crystal	symmetry	theory	remark	bulk modulus B [GPa]	experimental value
zircon VErO4	-	revPBE	-	123	bulk modulus = 134 GPa (single crystal, single-crystal XRD in helium)
dhcp La	P63/mmc	DFT (r2SCAN)	-	23	bulk modulus = 28.4 GPa (polycrystal, 300 K)
alpha-Co	P63/mmc, no. 194	optB86b-vdW	-	232	bulk modulus = 191.4 GPa (isothermal)
Ag	-	MS2	-	118	bulk modulus = 103.6 GPa
GaN	-	B3LYP	-	183	bulk modulus = 210 GPa (hexagonal, Voigt average of measured single-crystal stiffnesses)
AlTa4C3 MAX phase	-	PBE0	-	260	bulk modulus = 261 GPa (powder, anvil cell compression)
spinel Co3O4	-	r2SCANh	-	231	bulk modulus = 190.5 GPa (polycrystal, 295 K, resonant ultrasound spectroscopy)
dimorphite (As4S3)	Pnma	DFT (LDA)	-	15	bulk modulus = 17 GPa (β, 298 K, isothermal)
hcp Ho	P63/mmc	DFT-PBE	-	43	bulk modulus = 40.2 GPa (hcp, 300 K)
α-Sr3P2O8	-	PET-OMAD, Reuss's bound at 300 K, on a structure that the potential relaxed and DFT didn't	-	82	bulk modulus = 89.5 GPa (powder, room-temperature synchrotron XRD in multianvil press to 20 GPa)
hexagonal SnMn3	P63/mmc, no. 194	HSE06+D3	D3 may have made this false; near a switch in D3	74	bulk modulus = 64.5 GPa (hexagonal kagome, antiferromagnetic, single crystal, 300 K, resonant ultrasound spectroscopy)
karrooite (Ti2MgO5)	Cmcm, no. 63	LAK	-	177	bulk modulus = 165 GPa (karrooite, pseudobrookite type, ordered cations, isothermal, K' fixed at 4, high-pressure X-ray diffraction)
C54 TiSi2	Fddd	BEEF-vdW	-	147	bulk modulus = 148.9 GPa (single crystal, Hill average of Nakamura's measured elastic constants)
monoclinic AuAgTe4	P2/c, no. 13	AM05, Reuss's bound, as under hydrostatic pressure	-	32	bulk modulus = 41.1 GPa (low-pressure monoclinic P2/c, single crystal, 300 K, high-pressure XRD)
sperrylite (PtAs2)	-	RPBE	-	127	bulk modulus = 224 GPa (cubic pyrite, powder, synchrotron X-ray diffraction in diamond anvil cell)
AlV2C MAX phase	P63/mmc, no. 194	B3LYP	-	180	bulk modulus = 201 GPa (MAX phase)
scheelite-type HfGeO4	-	vdW-DF2	-	193	bulk modulus = 242 GPa (high-pressure angle-dispersive powder X-ray diffraction)
tetragonal Be12Ti	-	optB88-vdW	-	127	bulk modulus = 134 GPa (298 K, adiabatic)
FeNbSb half-Heusler	-	revPBE	-	160	-
orthorhombic PbCsBr3	-	BLYP	-	15	bulk modulus = 15.5 GPa
jamesonite FePb4Sb6S14	-	r2SCAN+D3	-	36	-
rhombohedral Ca2N	R-3m, no. 166	LDA, Reuss's bound, as under hydrostatic pressure	-	36	bulk modulus = 45 GPa (synchrotron powder XRD in a diamond-anvil cell at room temperature)
cubic BiPdEr	F-43m, no. 216	BLYP	-	71	-
rock-salt BaO	Fm-3m	r2SCAN+D4	-	77	bulk modulus = 72 GPa (powder)